Calculated properties

Measurements on unstrained Ni3Sn (P63/mmc) find a volume of 12.89 Å³/atom (diffraction).
Task: estimate the HSEsol+SOC result for hexagonal Ni₃Sn (+1.2% [11̄00] uniaxial strain).
Answer: average volume per atom 12 Å3/atom